{"formula": "CrCo₂Al", "sg": "I4/mmm", "observed": "CrCo2Al (Fm-3m): saturation moment per atom = 0.388 μB (at 4.2 or 5 K)", "xc": "HSE06 hybrid DFT", "total magnetic moment per atom [μ_B/atom]": 0.75}
{"formula": "ordered Sc₂Se₁.₇₅S₁.₂₅", "sg": "C2", "xc": "vdW-DF-cx", "calculated VBM–CBM gap [eV]": 0.68}
{"formula": "Sc2YAl3N6", "sg": "P3m1", "xc": "DFT (PBEsol)", "stiffness matrix element C33 [GPa]": 490.8, "stiffness matrix element C44 [GPa]": 139.5, "ν_H": 0.231, "longitudinal wave speed c_L in a polycrystal [km/s]": 9.383, "polycrystalline shear wave velocity [km/s]": 5.547, "θ_D^el [K]": 842.5}
{"formula": "NaBiHf₂O₆", "sg": "Imm2", "xc": "DFT-LDA", "one-third of the trace of the high-frequency dielectric tensor": 5.301, "directionally averaged long-wavelength refractive index": 2.302}
{"formula": "In4NPAs2", "sg": "P3m1", "xc": "GFN1-xTB (tight binding)", "remark": "without LO-TO splitting", "highest-frequency Γ mode without LO–TO splitting [cm⁻¹]": 420}
{"formula": "ordered In₀.₇₅Ga₀.₂₅N", "sg": "R3̄m", "xc": "HISS", "calculated E_g (direct) [eV]": 2.510}
{"formula": "RbCd₄P₂Sb", "sg": "R3̄m", "xc": "r²SCAN+rVV10", "volume per atom [Å3/atom]": 27.0}
{"formula": "Pb3Ge5", "sg": "R3m", "xc": "rSCAN", "electronic density of states near the Fermi level (within about 0.2 eV) [states/eV per atom]": 0.334}
{"formula": "V2MoO8", "sg": "Cmm2", "observed": "a = 3.62, b = 19.4, c = 4.13 Å (diffraction, on the paper's own axes)", "xc": "r2SCAN meta-GGA", "cell parameter a [angstrom]": 3.641, "length of lattice vector b [angstrom]": 19.15, "density [g cm⁻³]": 3.745, "mean nearest-neighbor separation [angstrom]": 1.719, "maximum first-shell bond length around vanadium [angstrom]": 2.006}
{"formula": "tetragonal strontium carbide", "case": "-2.4% equibiaxial strain in (110)", "xc": "vdW-DF-cx", "E_strained − E_unstrained [meV/atom]": 11.81, "mean in-plane normal stress in the tension-positive convention [GPa]": -4.474}
{"formula": "Au₅AgZn", "sg": "P4/mmm", "xc": "TM", "remark": "doubtful: it includes the strain energy of another functional's geometry", "E_form [eV/atom]": -0.01}
{"formula": "CdHf3N4", "sg": "Pm-3m", "xc": "PET-OMAD-S (machine-learned potential)", "volume per atom [Å3/atom]": 11.7}
{"formula": "PtNiGe", "sg": "P4/nmm", "xc": "DFT (PBEsol)", "bulk modulus B [GPa]": 210}
{"formula": "Sc₂CuAl", "sg": "P4/mmm", "xc": "vdW-DF2", "volume per atom [Å3/atom]": 19.1}
{"formula": "Cd₂Sn₂As₂BiSb", "sg": "C2", "case": "+2.4% strain along [100], no Poisson relaxation", "xc": "PBE0", "calculated VBM–CBM gap [eV]": 0.51}
{"formula": "Co2NiAl3", "sg": "C2/m", "case": "-3% biaxial strain in the (001) plane", "xc": "DFT (PBEsol)", "electronic density of states near the Fermi level (within about 0.2 eV) [states/eV per atom]": 0.418, "E_strained − E_unstrained [meV/atom]": 19.08, "mean in-plane normal stress in the tension-positive convention [GPa]": -8.900}